Simulation summary

zinc-blende GaP (F-43m), (110) surface, 9.6 Å film
functional: vdW-DF-C09
EA: 4.32 eV
expt.: electron affinity 3.45 eV (single crystal, (110) face, cleaved surface, approximate preliminary value, photoemission)

alpha-quartz SiO2(0001) slab (P3221), 18.4 Å slab
functional: PET-MAD-S 1.6 (machine-learned potential)
surface energy σ: 2.53 J/m^2
expt.: SiO2 (quartz, P3121): mean surface energy 0.78 J/m² (powder)

Ta3NbN4 (Cmm2)
functional: r²SCAN+SOC
remark: doubtful: it includes the strain energy of another functional's geometry
ΔH_f: -1.33 eV per atom

polar orthorhombic HfO2(100) slab (Pca21), 10.4 Å slab
functional: PW91
EA: 3.02 eV
expt.: HfO2 (phase not stated): electron affinity 2.5 eV

pyrite CoS2(001) slab, 10.8 Å slab
functional: DFT (PBE)
D(E) averaged from about 0.2 eV below to about 0.2 eV above E_F: 0.556 states/eV per atom
maximum spin magnetic moment on a single atom: 0.000 μ_B

Zn5S4Te (I-4m2)
functional: Stillinger-Weber (force field)
remark: without LO-TO splitting
top zone-centre optical mode: 457 cm-1

TiAs(11-20) slab (P63/mmc), 5.5 Å slab
functional: DFT (PBE)
electron work function: 4.32 eV

CdHg2Zn3Se6(010) slab (Cm), 12.7 Å slab
functional: PBEsol+D3
computed bandgap: 0.87 eV

ZnSiN2 (R-3m)
functional: WC
computed bandgap: 2.24 eV

IrCuAl2 (Pmmm), neutral V_Cu center, in-plane strain: -3% biaxial, plane: (100), cell size: 32 atoms, μ_i = μ_i(pure element)
functional: PET-OMAD-S (machine-learned potential)
E_form: 0.39 eV

Al2AsSb(010) slab (Cm), 7.9 Å slab
functional: DFT-LDA
remark: doubtful: it includes the strain energy of another functional's geometry
surface energy σ: 0.76 J/m^2

VNbN2(11-20) slab (P3m1), 9.3 Å slab
functional: DFT (PBE)
electron work function: 3.83 eV

wurtzite SiGe (P63mc), (10-10) surface, 13.6 Å film, hydrogen-capped
functional: DFT (PBEsol)
EA: 3.69 eV

SnSi2Ge3 (P1), neutral Sn_i center, supercell of 24 atoms
functional: DFT (PBEsol)
remark: doubtful: the result may have an error that comes from the set-up or the analysis
largest displacement of a host atom: 4.031 Å

GaInO3 (R32)
functional: HSE06@PBE
computed maximum bandgap in the neighbourhood of the Fermi energy: 3.231 eV
computed HOMO-LUMO energy gap ΔE_HL: 3.231 eV
expt.: GaInO3 (β-Ga2O3 type, C2/m): band gap 3.3 eV (approximate)

ThPd (Pnma)
functional: PET-OMat-S (machine-learned potential)
volume: 24.6 Å3/atom
expt.: volume 24.25 Å³/atom (diffraction)

MgCd3Se2Te2 (P3m1)
functional: SevenNet-0 (machine-learned potential)
lowest optical-branch frequency at the BZ center (negative for an imaginary mode): 24.35 cm-1

WAsBr (P63mc), sheet, 1L
functional: rev-vdW-DF2
energy of cleavage: 0.55 J/m^2

In4Se3S (P3m1), neutral Se-on-S antisite, 32-atom cell
functional: r²SCAN+rVV10
computed maximum bandgap in the neighbourhood of the Fermi energy: 0.838 eV
computed HOMO-LUMO energy gap ΔE_HL: 0.838 eV

ScNi2 (Fd-3m), Al_Ni center, 1 out of 16
functional: DFT (PBE)
D(E) averaged from about 0.4 eV below to about 0.4 eV above E_F: 0.779 states/eV per atom

orthorhombic TiNiSi (Pnma)
functional: DFT (PBE)
volume: 13.2 Å3/atom
expt.: volume 13.19 Å³/atom (diffraction)

rucklidgeite (PbBi2Te4)
functional: rev-vdW-DF2
unit cell dimension a: 4.471 Å
lattice parameter c: 42.07 Å
mass density: 7.768 g cm⁻³
nearest-neighbor distance averaged over all atoms: 3.153 Å
mean interlayer distance: 14.03 Å
expt.: a = 4.44 Å (powder X-ray diffraction), density 7.92 g/cm³ (trigonal)

wurtzite CuCl
functional: DFT (PBE)
computed bandgap: 0.55 eV
expt.: CuCl (sphalerite, F-43m): band gap 3.4 eV (4.2 K, direct)

ZrTi2GeO8 (Pm), neutral V_O center (site 4 of 8), relative to the pure elements, supercell of 24 atoms
functional: DFT (PBE)
E_form: 3.05 eV